TiAl3 (space group Cmmm)
functional: WC
mean density of states in a window of roughly ±0.2 eV centred on EF: 0.540 states/eV per atom
average vF: 4.507 10⁵ m/s

AlB2-type VB2, at a pressure of 15 GPa
functional: DFT (PBE)
mean density of states in a window of roughly ±0.2 eV centred on EF: 0.381 states/eV per atom
average vF: 5.170 10⁵ m/s
modulus of rigidity (Hill average): 275.6 GPa
VRH Young's modulus: 652.0 GPa
elastic stiffness coefficient c11: 779.9 GPa
elastic stiffness coefficient c12: 154.9 GPa
measured: VB2 (P6/mmm) at ambient pressure: Young's modulus 510 GPa

LiGa (space group Fd-3m), (001) in-plane biaxial strain of -2%
functional: vdW-DF2
remark: doubtful
mean density of states in a window of roughly ±0.2 eV centred on EF: 0.202 states/eV per atom

Au2Bi (space group Fd-3m), at 6 GPa
functional: r2SCAN+D3(BJ)
mean density of states in a window of roughly ±0.2 eV centred on EF: 0.217 states/eV per atom

MgGeSe3 (space group R-3)
functional: DFT-LDA
mean density of states in a window of roughly ±0.2 eV centred on EF: 0.100 states/eV per atom

TaTiMo2 (space group P2/m)
functional: r2SCAN meta-GGA
mean density of states in a window of roughly ±0.2 eV centred on EF: 1.075 states/eV per atom
average vF: 4.141 10⁵ m/s
free-carrier plasma energy averaged over all directions: 6.727 eV
bulk resistivity × MFP, directional mean: 5.983 10⁻¹⁶ Ω m²

PbGaGeH (space group P3m1)
functional: PW91
mean density of states in a window of roughly ±0.2 eV centred on EF: 0.216 states/eV per atom
average vF: 5.787 10⁵ m/s

B2 RuAl (space group Pm-3m), (111) in-plane biaxial strain of -2.25%
functional: r2SCAN meta-GGA
mean density of states in a window of roughly ±0.2 eV centred on EF: 0.721 states/eV per atom
average vF: 5.957 10⁵ m/s
free-carrier plasma energy averaged over all directions: 8.197 eV
ωp (basal plane): 8.275 eV
Drude plasma frequency for light polarized along c: 8.038 eV
bulk resistivity × MFP, directional mean: 5.488 10⁻¹⁶ Ω m²

YCu (space group Pm-3m)
functional: TPSS
mean density of states in a window of roughly ±0.2 eV centred on EF: 0.584 states/eV per atom
average vF: 5.817 10⁵ m/s

Zr3TiN4 (space group Pm-3m)
functional: LAK
mean density of states in a window of roughly ±0.2 eV centred on EF: 0.389 states/eV per atom

AlCu3 (space group Pmmm)
functional: RPBE
mean density of states in a window of roughly ±0.2 eV centred on EF: 0.291 states/eV per atom
average vF: 10.04 10⁵ m/s

rock salt ZrC, at a pressure of 1.5 GPa
functional: DFT (PBE)
mean density of states in a window of roughly ±0.2 eV centred on EF: 0.151 states/eV per atom
average vF: 5.646 10⁵ m/s

TiMoC (space group I-4m2), in the unit cell of VMoC
functional: DFT (PBE)
mean density of states in a window of roughly ±0.2 eV centred on EF: 0.583 states/eV per atom

body-centered tetragonal In
functional: DFT (PBEsol)
mean density of states in a window of roughly ±0.2 eV centred on EF: 0.448 states/eV per atom
average vF: 15.11 10⁵ m/s
free-carrier plasma energy averaged over all directions: 10.76 eV
ωp (basal plane): 10.95 eV
Drude plasma frequency for light polarized along c: 10.37 eV
bulk resistivity × MFP, directional mean: 6.915 10⁻¹⁶ Ω m²
measured: plasma energy 10.9 eV (unrestricted Drude plus two-Lorentz fit)

B2 ScCu (space group Pm-3m)
functional: DFT (PBEsol)
mean density of states in a window of roughly ±0.2 eV centred on EF: 0.663 states/eV per atom
average vF: 4.940 10⁵ m/s
modulus of rigidity (Hill average): 43.98 GPa
VRH Young's modulus: 114.7 GPa
elastic stiffness coefficient c11: 142.3 GPa
elastic stiffness coefficient c12: 75.27 GPa

rhombohedral Bi (space group R-3m), at 4 GPa
functional: DFT-LDA
remark: doubtful
mean density of states in a window of roughly ±0.2 eV centred on EF: 0.052 states/eV per atom

B2 YAg
functional: r2SCAN+rVV10
mean density of states in a window of roughly ±0.2 eV centred on EF: 0.589 states/eV per atom
average vF: 6.061 10⁵ m/s

hexagonal TiB2, at a pressure of 2.5 GPa
functional: DFT (PBEsol)
mean density of states in a window of roughly ±0.2 eV centred on EF: 0.125 states/eV per atom
modulus of rigidity (Hill average): 276.9 GPa
VRH Young's modulus: 622.0 GPa
elastic stiffness coefficient c11: 694.6 GPa
elastic stiffness coefficient c12: 75.43 GPa
elastic stiffness coefficient c13: 116.9 GPa
measured: TiB2 (P6/mmm): C12 49 GPa (by resonant ultrasound spectroscopy, on a single crystal); TiB2 (P6/mmm) at ambient pressure: shear modulus 255 GPa (polycrystal, 293 K, evaluated trend of published measurements), Young's modulus 510 GPa (fibre, tensile); TiB2 (hexagonal, P6/mmm) at ambient pressure: C11 690 GPa (single crystal, 298 K), C13 99 GPa

epsilon-ZrH2, at a pressure of 16 GPa
functional: DFT (PBE)
mean density of states in a window of roughly ±0.2 eV centred on EF: 0.161 states/eV per atom
average vF: 5.135 10⁵ m/s
free-carrier plasma energy averaged over all directions: 4.030 eV
ωp (basal plane): 3.981 eV
Drude plasma frequency for light polarized along c: 4.125 eV
bulk resistivity × MFP, directional mean: 18.71 10⁻¹⁶ Ω m²

NiAs-type PdTe, (0001) in-plane biaxial strain of +1.5%
functional: DFT (PBEsol)
mean density of states in a window of roughly ±0.2 eV centred on EF: 0.521 states/eV per atom
average vF: 5.829 10⁵ m/s
free-carrier plasma energy averaged over all directions: 6.127 eV
ωp (basal plane): 5.650 eV
Drude plasma frequency for light polarized along c: 6.984 eV
bulk resistivity × MFP, directional mean: 9.396 10⁻¹⁶ Ω m²

hcp Ti, (0001) biaxial strain, ε∥ = +1.6%, ε⊥ = 0
functional: WC
mean density of states in a window of roughly ±0.2 eV centred on EF: 1.087 states/eV per atom
average vF: 2.730 10⁵ m/s
energy relative to the unstrained structure: 7.521 meV per atom
⟨σ∥⟩ (tension positive): 4.288 GPa

fcc Cu, (001) in-plane biaxial strain of -0.75%
functional: r2SCAN meta-GGA
mean density of states in a window of roughly ±0.2 eV centred on EF: 0.284 states/eV per atom
average vF: 11.42 10⁵ m/s
free-carrier plasma energy averaged over all directions: 9.319 eV
ωp (basal plane): 9.317 eV
Drude plasma frequency for light polarized along c: 9.322 eV
bulk resistivity × MFP, directional mean: 6.525 10⁻¹⁶ Ω m²
measured: unstrained Cu (Fm-3m): plasma energy 9.3 eV (optical constants), plasma energy 8.8 eV (Drude fit to optical data), plasma energy 8.7 eV (Drude fit with constant interband permittivity)

rock salt HfN (space group Fm-3m)
functional: LDA (VWN)
mean density of states in a window of roughly ±0.2 eV centred on EF: 0.300 states/eV per atom
average vF: 11.06 10⁵ m/s
free-carrier plasma energy averaged over all directions: 9.309 eV
bulk resistivity × MFP, directional mean: 6.459 10⁻¹⁶ Ω m²
measured: HfN (Fm-3m): plasma energy 8.01 eV (film, 295 K, Drude-Lorentz fit to published optical spectra)

TaHfC2 (space group P4/mmm)
functional: DFT (PBEsol)
mean density of states in a window of roughly ±0.2 eV centred on EF: 0.267 states/eV per atom
average vF: 7.985 10⁵ m/s
modulus of rigidity (Hill average): 215.3 GPa
VRH Young's modulus: 520.2 GPa
elastic stiffness coefficient c11: 566.2 GPa
elastic stiffness coefficient c12: 197.8 GPa
measured: TaHfC2 (alloy, Fm-3m): Young's modulus 549 GPa (95.7% dense)

fluorite-type LuH2 (space group Fm-3m), (001) in-plane biaxial strain of +0.75%
functional: DFT (PBEsol)
mean density of states in a window of roughly ±0.2 eV centred on EF: 0.193 states/eV per atom
average vF: 7.178 10⁵ m/s
free-carrier plasma energy averaged over all directions: 5.111 eV
ωp (basal plane): 5.118 eV
Drude plasma frequency for light polarized along c: 5.096 eV
bulk resistivity × MFP, directional mean: 13.81 10⁻¹⁶ Ω m²

B1 SiC
functional: revPBE
mean density of states in a window of roughly ±0.2 eV centred on EF: 0.133 states/eV per atom

LaAuGe (space group P63mc), +0.8% uniaxial strain parallel to [0001]
functional: DFT (PBEsol)
remark: doubtful
mean density of states in a window of roughly ±0.2 eV centred on EF: 0.201 states/eV per atom

hcp Ru, at a pressure of 9 GPa
functional: DFT-LDA
mean density of states in a window of roughly ±0.2 eV centred on EF: 0.716 states/eV per atom
average vF: 7.456 10⁵ m/s

YRu2P2 (space group I4/mmm)
functional: DFT-LDA
mean density of states in a window of roughly ±0.2 eV centred on EF: 0.365 states/eV per atom

WMo2 (space group P-3m1)
functional: BLYP
mean density of states in a window of roughly ±0.2 eV centred on EF: 0.610 states/eV per atom
average vF: 7.139 10⁵ m/s

D022 VAl3 (space group I4/mmm)
functional: DFT-LDA
mean density of states in a window of roughly ±0.2 eV centred on EF: 0.201 states/eV per atom
average vF: 2.188 10⁵ m/s

AlB2-type ScB2
functional: r2SCAN meta-GGA
mean density of states in a window of roughly ±0.2 eV centred on EF: 0.281 states/eV per atom
average vF: 6.309 10⁵ m/s
free-carrier plasma energy averaged over all directions: 5.578 eV
ωp (basal plane): 5.699 eV
Drude plasma frequency for light polarized along c: 5.328 eV
bulk resistivity × MFP, directional mean: 10.59 10⁻¹⁶ Ω m²